compound  symmetry  method  K0 [GPa]  experiment
KNa2Au3P2  R-3m  PBEsol  36  -
Li2IrSb  F-43m  HSEsol  116  -
Sc2TiPt3  Immm  SevenNet-l3i5 (machine-learned potential)  156  -
ZnCd2HgS3Se  Pm  Stillinger-Weber (force field)  67  -
MgCu2GeSeTe3  Cm  PBEsol  54  -
ScYAl2N4  P2/m  PBEsol  214  -
LaAu2ZnAl  I-4m2  PET-OMat-S (machine-learned potential)  86  -
MgYAl4  Immm  PBEsol  68  -
BSi2P  I-42d  PBEsol  124  -
MgHgZn2Se4  P3m1  BEEF-vdW  46  -
HfNb2C2  Immm  MACE-MPA-0 (machine-learned potential)  202  -
Nb5Al3  Cmmm  PET-MAD-S 1.6 (machine-learned potential)  140  -
In2Ga4As3Sb3  P3m1  PET-OMat-S (machine-learned potential)  47  -
NaTlAg2Te2  P-3m1  PET-OMAD-S (machine-learned potential)  32  -
La3Sb2Se  P-3m1  PBEsol  63  -
silver indium telluride (AgInTe2)  R-3m  PET-OMAD-S (machine-learned potential)  55  AgInTe2 (I-42d): bulk modulus = 34.01 GPa (powder)